| Formula | Symmetry | Case | Method | Remark | net magnetization [Bohr magnetons per atom] | expt. |
|---|---|---|---|---|---|---|
| Ta5Co | P2/m, monoclinic | - | r²SCAN+rVV10 | - | 0.14 | - |
| Ta2AlCo5 | C222 | +1.2% uniaxial strain along [100] | PBEsol | - | 0.21 | - |
| Cu2CoSiS4 | Pc, monoclinic | - | PBEsol | not the ground state | 0.37 | - |
| V4S3O3 | C2 | - | PBEsol | - | 0.80 | - |
| OsHBr6 | C2/m, monoclinic | - | TASK | - | 0.00 | - |
| ZrTiFeAl3 | R3m, rhombohedral | - | r2SCAN | doubtful | 0.24 | - |
| ferric niobate | Cmmm, orthorhombic | - | r2SCAN | not the ground state | 0.83 | - |
| VIn2F4 | I4/mmm, tetragonal | - | LDA | - | 0.26 | - |
| Mn2SnNi9 | P-3m1, trigonal | - | MN15-L | - | 1.01 | - |
| Sr3Fe2O5 | Immm, orthorhombic | pressurized to 2 GPa | LDA+U | - | 0.80 | - |
| erbium oxide fluoride | P4/nmm, tetragonal | - | HSE06 | - | 1.00 | - |
| CoMn2Ni | P4/mmm | - | PBEsol | not the ground state | 0.61 | - |
| D03-ordered triiron aluminide | - | biaxial ε∥ = +1%, (001) plane | SCAN | - | 1.82 | unstrained Fe3Al (Fm-3m): saturation moment per atom 1.3 μB |
| Rb4IrO4 | C2/m, monoclinic | - | HSE06 | - | 0.33 | - |
| Au2TiAl | P4/mmm | - | HSE06 | - | 0.30 | - |
| ordered FeAl0.5Ga1.5 | C2, monoclinic | - | r2SCAN | - | 0.57 | - |
| Ni7Ge | Fm-3m, cubic | biaxial ε∥ = +2.4%, (001) plane | PBEsol | - | 0.32 | - |
| Zn2Co2N | P4/mmm, tetragonal | - | r2SCAN | - | 0.35 | - |
| RbOsF6 | R-3 | on the lattice of KOsF6 | MS0 | - | 0.38 | - |
| Fe3Ge | Pm-3m, cubic | - | WC | - | 1.61 | net moment 1.65 μB/atom (by magnetisation measurements) |
| ScZrCoZn | P4mm, tetragonal | - | HISS | - | 0.23 | - |
| Pt2CoIn | P4/mmm | - | MS1 | - | 0.49 | - |
| Mg2V3O8 | P6_3mc, hexagonal | - | r2SCAN | - | 0.23 | - |
| Co3NiMn4 | Im-3m, cubic | - | HSEsol | - | 2.47 | - |